DFT results

SrSn2Te3 (P-3m1) by OFR2 → volume 33.2 Å³/atom
cubic InBr (No. 221) by r2SCAN → volume 31.3 Å³/atom; vs measured: InBr (Cmcm): volume 32.67 Å³/atom (diffraction)
cubic Cr4NiGaS8 (No. 216) by MACE-MPA-0 (machine-learned potential) → volume 17.5 Å³/atom
trigonal CaBAsO5 (No. 152) by PBEsol → volume 11.5 Å³/atom
rhombohedral LaAlS3 (No. 167), [1-100] axis strained uniaxially by +3% by PET-MAD-S 1.6 (machine-learned potential) → volume 20.8 Å³/atom
double perovskite Ba2FeMoO6 (Fm-3m), -1.6% biaxial strain in the (110) plane by PBEsol → volume 12.6 Å³/atom; vs measured: unstrained Ba2FeMoO6 (Fm-3m): volume 13.13 Å³/atom (diffraction)
Sr3Bi2Se4Te2 (R-3m) by SevenNet-l3i5+D3(BJ) (machine-learned potential) → volume 30.9 Å³/atom
B2 TiRu, [111] axis strained uniaxially by +0.75% by MACE-MPA-0 (machine-learned potential) → volume 14.6 Å³/atom; vs measured: unstrained TiRu (Pm-3m): volume 14.42 Å³/atom (diffraction)
InGaZnO4 (R3m) by SevenNet-0 (machine-learned potential) → volume 12.2 Å³/atom
MgRuCo2C (P4/mmm), -3% biaxial strain in the (001) plane by SevenNet-0 (machine-learned potential) → volume 11.1 Å³/atom
rhombohedral Hf2Zr2N3 (No. 160), [0001] axis strained uniaxially by -1.6% by r2SCAN → volume 13.4 Å³/atom
rhombohedral Pb4CdS3Se2 (No. 160), (11-20) biaxial strain, ε = +1.5% by HSE06 → volume 26.6 Å³/atom